Simulation summary

Task: estimate the PET-MAD-S 1.6 (machine-learned potential) result for ordered Ge0.75Si0.25 in P-4m2, No. 115 ((100) in-plane biaxial strain of -1%) (remark: without LO-TO splitting).
Answer: highest optical phonon frequency at Γ 400 cm-1

Task: estimate the DFT-PBE result for TlInClBr in P4mm (remark: without LO-TO splitting).
Answer: highest optical phonon frequency at Γ 126 cm-1

Q: What does DFT-PBEsol give for ordered PbZr0.5Ti0.5O3 in P4/mmm, No. 123 (remark: without LO-TO splitting)?
A: The highest optical phonon frequency at Γ is 740 cm-1.

Task: estimate the DFT-PBEsol result for BaCaZrTiO6 in F-43m (on the lattice of BaSrZrTiO6) (remark: without LO-TO splitting).
Answer: highest optical phonon frequency at Γ 807 cm-1

Q: What does WC give for Al2Ir in Fm-3m, No. 225 (remark: without LO-TO splitting)?
A: The highest optical phonon frequency at Γ is 323 cm-1.

Q: What does SevenNet-0 (machine-learned potential) give for GeGa2Se2Te2 in I-4m2 (remark: without LO-TO splitting)?
A: The highest optical phonon frequency at Γ is 174 cm-1.

Q: What does PET-OMAD-S+D3(BJ) (machine-learned potential) give for Bi4Te2Se in R-3m, No. 166 (under uniaxial strain of +0.8% in the [1-100] direction) (remark: without LO-TO splitting)?
A: The highest optical phonon frequency at Γ is 136 cm-1.

Task: estimate the PBE+D3(BJ)-ATM result for ZrSnBa2O6 in P4/mmm, No. 123 (remark: without LO-TO splitting).
Answer: highest optical phonon frequency at Γ 697 cm-1

Measurements on CoSi (P213) find a highest zone-centre phonon of 423.4 cm⁻¹ (B20 cubic, single crystal, 40 K, inelastic neutron scattering).
Task: estimate the DFT-PBE result for B20 CoSi in P213 (remark: without LO-TO splitting).
Answer: highest optical phonon frequency at Γ 423 cm-1

Task: estimate the PET-OMat-S (machine-learned potential) result for Ru4HfTiSi4 in P4/mmm (remark: without LO-TO splitting).
Answer: highest optical phonon frequency at Γ 509 cm-1

Task: estimate the DFT-PBEsol result for a nanosheet of SnS2 (tin disulfide) (+3% in-plane biaxial strain) (remark: without LO-TO splitting).
Answer: highest optical phonon frequency at Γ 333 cm-1

As measured, unstrained TiO2 (rutile, P42/mnm) has a highest zone-centre phonon of 826 cm⁻¹ (Raman).
Task: estimate the DFT-PBEsol result for rutile TiO2 in P42/mnm (-0.75% biaxial strain in the (001) plane) (remark: without LO-TO splitting).
Answer: highest optical phonon frequency at Γ 811 cm-1

Q: What does SevenNet-l3i5 (machine-learned potential) give for Lu2YLaO6 in Pm, No. 6 (remark: without LO-TO splitting)?
A: The highest optical phonon frequency at Γ is 590 cm-1.

Task: estimate the DFT (LDA) result for vacancy-ordered double perovskite cesium tin(IV) iodide (remark: without LO-TO splitting).
Answer: highest optical phonon frequency at Γ 168 cm-1

In experiments on unstrained AlAs (zinc blende, F-43m), the highest zone-centre phonon is 363 cm⁻¹ (Raman).
Q: What does revPBE+D3(BJ) give for wurtzite aluminum arsenide in P63mc, No. 186 ((0001) in-plane biaxial strain of +3%) (remark: without LO-TO splitting)?
A: The highest optical phonon frequency at Γ is 363 cm-1.

Task: estimate the PET-MAD-S 1.6 (machine-learned potential) result for PdIr2 in I4/mmm, No. 139 (under uniaxial strain of -4.5% in the [001] direction) (remark: without LO-TO splitting).
Answer: highest optical phonon frequency at Γ 207 cm-1